Computed values

GGA-PBEsol run on GaAs [P42/mnm] finished: calculated bandgap = 0.43 eV; vs experimental value: GaAs (phase not stated): band gap = 1.4 eV (direct, absorption edge)
DD-RSH-CAM run on Mg3SSe2 [Immm], +1% biaxial strain in the (001) plane finished: calculated bandgap = 3.15 eV
optB88-vdW run on Au2CuSiTe4 [I-4, tetragonal] finished: calculated bandgap = 0.00 eV
HSE12 run on Ba2ZrSnO6 [Fm-3m] finished: calculated bandgap = 6.57 eV; vs experimental value: BaZr0.5Sn0.5O3 (alloy, Pm-3m): band gap = 4.2 eV (UV-vis diffuse reflectance at room temperature)
HSE run on Y2CoGa3 [Cm, monoclinic] finished: calculated bandgap = 0.00 eV
B1WC run on Sr2CdI6 [P-31m, trigonal], at a pressure of 3 GPa finished: calculated bandgap = 3.06 eV
SCAN0 run on tetragonal LaVO4, ε_[001] = +3%, uniaxial finished: calculated bandgap = 5.44 eV; vs experimental value: unstrained LaVO4 (monoclinic monazite, P21/c): band gap = 3.5 eV (powder)
GW (G₀W₀@r2SCAN) run on Zn3SeTe2 [P63mc] finished: calculated bandgap = 1.79 eV